Computed values

## orthorhombic Ca<sub>3</sub>MgO<sub>8</sub>Si<sub>2</sub> (Pmc2<sub>1</sub>)
r2SCAN+U results
optical permittivity ε<sub>opt</sub>: 2.85
lowest optic-mode frequency ω<sub>opt</sub>,min: 48 1/cm
highest Γ-point phonon frequency including LO–TO splitting: 1024 1/cm
inverse effective dielectric constant (1/ε<sub>∞</sub> − 1/ε_0): 0.236

## Sb2SiTe4 (R-3m)
HSE06+D3 results
E<sub>f</sub>: 0.0 eV atom⁻¹

## rhombohedral HfMgN<sub>2</sub> (R-3m)
DFT-r2SCAN results
net spin moment: 0.0 Bohr magnetons per atom

## hexagonal HfPV (P-62m)
DFT-r2SCAN results
theoretical density: 9.56 g/cc
signed distance to the hull of all other phases (positive above): 58 meV atom⁻¹
cohesive energy: 5.92 eV atom⁻¹
density of states at the Fermi level: 0.307 per eV per atom

## LN-type O<sub>3</sub>SnZn, temperature: 300, bands: hse06, carriers: electrons, doping: 19
r2SCAN's bands fitted to HSE06's (without spin-orbit coupling) results
electronic gap of the bands employed (HSE06 hybrid functional): 3.13 eV

## monoclinic S<sub>4</sub>SiTl<sub>4</sub> (Cc)
DFT-HSE06 results
theoretical band gap E<sub>g</sub>: 2.7 eV
measured: S4SiTl4 (phase not stated): band gap = 2.2 eV

## tetragonal Cu<sub>2</sub>RhZr (I4/mmm), (213)-oriented surface
r2SCAN+rVV10 results
electron work function: 4.0 eV

## α-Ga<sub>2</sub>O<sub>3</sub> (R-3c)
r2SCAN+U results
average volume per atom: 10 Å3/atom
measured: Ga2O3 (C2/m): volume = 10.44 Å³/atom (273 K, diffraction)

## rhombohedral IrPt<sub>4</sub> (R-3m)
DFT-r2SCAN results
net spin moment: 0.0 Bohr magnetons per atom

## K2BaSnTe4 (I-42m)
at 0 K, r2SCAN+rVV10 results
largest clamped electro-optic coefficient: 5.64 pm/V
maximum clamped electro-optic figure of merit n³r: 87.6 pm/V
best-direction ratio of clamped n³r to the dielectric constant along the field: 8.32 pm/V

## cubic BiIrSe (P2<sub>1</sub>3)
r2SCAN+rVV10 results
net spin moment: 0.0 Bohr magnetons per atom

## Li2BeSiO4 (C2221)
DFT-HSE06 results
theoretical direct gap E<sub>g</sub>^dir: 7.69 eV

## orthorhombic N<sub>3</sub>Sc<sub>2</sub>Zr (Immm)
phonons alone in PBEsol, at 300 K results
electron MFP at 300 K: 13.6 nm

## tetragonal Ba<sub>5</sub>I<sub>4</sub>Sb (I4/m)
r2SCAN+rVV10 results
degree of current spin polarization (negative when minority-spin dominated): 0.00 %
square root of the Fermi-surface average of v_F²: 6.31 10⁵ m/s
smallest unscreened plasma frequency for any polarisation direction: 3.35 eV
ρλ product: 25.6 10⁻¹⁶ Ω m²
ρ × λ (best axis): 21.1 10⁻¹⁶ Ω m²
resistivity scaling figure of merit ρ<sub>0</sub> × λ (worst axis): 28.6 10⁻¹⁶ Ω m²

## CuGaTeSe (Pmm2), temperature: 300
Boltzmann equation in r2SCAN results
remark: without scattering by electrons
κ<sub>l</sub>,avg (300 K, phonon BTE, r2SCAN): 9.48 W/m·K
r2SCAN BTE phonon thermal conductivity κ<sub>ph</sub> in the direction of poorest heat conduction at 300 K: 7.95 W/m·K
highest-to-lowest directional ratio of lattice thermal conductivity κ<sub>l</sub> at 300 K obtained by solving the BTE with r2SCAN force constants: 1.30

## CaLu2O4 (Pnma)
strained cells' stresses (r2SCAN) results
longitudinal modulus C<sub>L</sub> as entered in AMSET: 226 GPa